AlB2-type HfB2 (P6/mmm)
functional: DFT (PBEsol)
average volume per atom: 10 Å^3/atom
observed: volume 9.90 Å³/atom (diffraction)

monoclinic Ti8Si7Ge (P2/m, #10)
functional: PET-OMAD-S (machine-learned potential)
remark: doubtful
average volume per atom: 14 Å^3/atom

cubic Nb6PtAu (Pm-3, #200), -1.6% biaxial strain in the (001) plane
functional: MACE-MPA-0 (machine-learned potential)
average volume per atom: 17 Å^3/atom

GaAl2As3 (I-4m2)
functional: DFT (PBE)
average volume per atom: 24 Å^3/atom

In5AlSb6 (Cm), -0.75% uniaxial strain along [010]
functional: DFT (PBE)
average volume per atom: 35 Å^3/atom

orthorhombic tridymite (SiO2) (C2221, #20), -0.75% biaxial strain in the (001) plane
functional: DFT (PBEsol)
average volume per atom: 15 Å^3/atom
observed: unstrained SiO2 (C2221): volume 15.08 Å³/atom (diffraction)

Ge5Si3 (P3m1), at 1.5 GPa
functional: DFT (PBEsol)
average volume per atom: 21 Å^3/atom

HfTiO4 (Cm), +3% biaxial strain in the (010) plane
functional: MACE-MPA-0 (machine-learned potential)
average volume per atom: 14 Å^3/atom

TaVP2 (C2), -0.5% biaxial strain in the (001) plane
functional: DFT (PBEsol)
average volume per atom: 14 Å^3/atom

α-CsSnI3, -1% uniaxial strain along [001]
functional: SevenNet-l3i5 (machine-learned potential)
average volume per atom: 49 Å^3/atom
observed: unstrained CsSnI3 (Pnma): volume 43.59 Å³/atom (300 K, diffraction)

orthorhombic Hf2ZrNbO8 (Pmm2, #25)
functional: SevenNet-l3i5 (machine-learned potential)
average volume per atom: 11 Å^3/atom

hexagonal CrNbS4 (P-6m2, #187), at 4 GPa
functional: rVV10
remark: doubtful
average volume per atom: 17 Å^3/atom